First-principles data

- RbCuZnS2 (I-4m2): DD-r2SCANH with spin-orbit coupling calculated band gap 3.19 eV
- Cu₂ZrSe₃ (C2/m): HSE calculated band gap 1.06 eV
- CuAu-ordered GaAlAs2 (P-4m2): HSE calculated band gap 1.88 eV
- CdSiTe₃ (P4₂/mnm): r2SCAN+rVV10 calculated band gap 1.38 eV
- Sr₅V₃O₁₂I (P6₃/m): HSE calculated band gap 3.69 eV
- 2H-TaSe2 (P63/mmc): r²SCAN calculated band gap 0.24 eV; vs measured: band gap = 0 eV (a metal, no gap)
- ZrTi₂O₆ (Pbcn): HSE calculated band gap 4.87 eV
- TiSi₁₅C₁₆ (P3m1): r²SCAN calculated band gap 2.30 eV
- ThHfN₂Te (I-4m2): r²SCAN calculated band gap 1.65 eV
- Gd₂MgHfO₆ (Ibca): r²SCAN calculated band gap 3.94 eV
- Sr₃Al₃Ge₂SbO₁₄ (P321): HSE calculated band gap 5.47 eV
- Zr₄O₃ (R-3m): r²SCAN calculated band gap 0.00 eV
- Y₃InSe₅ (P2/m): HSE calculated band gap 1.19 eV
- Zr₃InN (Cmcm): r²SCAN calculated band gap 0.00 eV
- Mg2SiO4 (Cmc21): HSE calculated band gap 6.75 eV; vs measured: Mg2SiO4 (forsterite, olivine, Pnma): band gap = 8.8 eV (approximate)
- TiReN₃ (Cmcm): r²SCAN calculated band gap 0.00 eV
- Sr₂CuAsTe (P6₃/mmc): DD-r2SCANH with spin-orbit coupling calculated band gap 1.18 eV
- SmBN₂ (R-3c): HSE (remark: 4f levels left out) calculated band gap 3.35 eV
- Tl₂VF₇ (Fd-3m): r²SCAN calculated band gap 1.31 eV
- InAl₂As₃ (Cc): HSE calculated band gap 2.04 eV
- Na₇Bi₂Nb₅O₂₁ (R-3): HSE calculated band gap 3.23 eV
- LiCa₂Mg₁₂Ni₄AlO₂₀ (C2/m): r2SCAN+U+rVV10 calculated band gap 3.82 eV
- PbAlSbO₆ (P312): r2SCAN+rVV10 calculated band gap 2.11 eV
- MgCd₂Se₂S (Cmc2₁): HSE calculated band gap 2.46 eV